Calculations on ScH (space group Fm-3m) with r2SCAN yield a volume of 11.7 Å³/atom.
Calculations on BaNaSb (space group P6₃/mmc) with r2SCAN+rVV10 yield a volume of 34.5 Å³/atom.
In experiments on Y2Ti2O7 (Fd-3m), the volume is 11.70 Å³/atom (293 K, diffraction). Calculations on pyrochlore Y2Ti2O7 (space group Fd-3m) with PBE0 yield a volume of 11.6 Å³/atom.
Calculations on Sn3Ir2Te3 (space group R-3) (no spin) with r2SCAN+rVV10 yield a volume of 25.8 Å³/atom.
Calculations on GaAlAs2 (space group P-4m2) with r2SCAN yield a volume of 22.8 Å³/atom.
In experiments on CuYS2 (Pnma), the volume is 21.06 Å³/atom (diffraction). With r2SCAN+rVV10, we obtain for CuYS₂ (space group Pnma) a volume of 20.5 Å³/atom.
Calculations on GaSrSbO (space group P6₃mc) with r2SCAN yield a volume of 23.7 Å³/atom.
Calculations on ThCr2Si2-type Ru₂BaAs₂ (space group I4/mmm) with r2SCAN yield a volume of 21.5 Å³/atom.
With r2SCAN, we obtain for ZrCu2Be2 (space group I4/mmm) a volume of 12.5 Å³/atom.
Calculations on Sn₆CdBa₄ (space group P-6m2) with r2SCAN+rVV10 yield a volume of 36.2 Å³/atom.
Calculations on Co₂MnNb (space group Fm-3m) with r2SCAN yield a volume of 13.3 Å³/atom.
With r2SCAN, we obtain for Cs3MgIBr4 (space group I4/mcm) a volume of 42.7 Å³/atom.
Calculations on Ir₄BaNaAs₄ (space group Cmmm) with r2SCAN+rVV10 yield a volume of 20.5 Å³/atom.
Calculations on MoO3·2H2O (space group P21) with r2SCAN+rVV10 yield a volume of 9.4 Å³/atom.
With r2SCAN, we obtain for Hf2ZrN (space group P63/mmc) a volume of 17.5 Å³/atom.
Calculations on AlBa₂SbO₆ (space group Fm-3m) with HSE06 yield a volume of 12.6 Å³/atom.
With r2SCAN+rVV10, we obtain for ordered LiMg₀.₅Zn₀.₅N (space group R3m) a volume of 9.8 Å³/atom.
With r2SCAN+rVV10, we obtain for In₅P₃S₂Br₂ (space group Imm2) a volume of 27.7 Å³/atom.
Experimentally, PtTl2 (I4/mcm) has a volume of 21.58 Å³/atom (diffraction). Calculations on PtTl2 (space group Fm-3m) with r2SCAN yield a volume of 24.6 Å³/atom.
With r2SCAN, we obtain for Rh₂Te₃ (space group P6₃22) a volume of 23.1 Å³/atom.
Calculations on Mn₂SmBaO₆ (space group Imm2) with r2SCAN yield a volume of 11.7 Å³/atom.
Calculations on BiAg₂Na (space group P6/mmm) with r2SCAN yield a volume of 33.8 Å³/atom.
Measurements on NbCl4 (C2/m) find a volume of 24.57 Å³/atom (diffraction). With r2SCAN+rVV10, we obtain for niobium tetrachloride (space group C2/m) a volume of 24.3 Å³/atom.
With r2SCAN, we obtain for ZnPb₂F₆ (space group I4/mmm) a volume of 13.7 Å³/atom.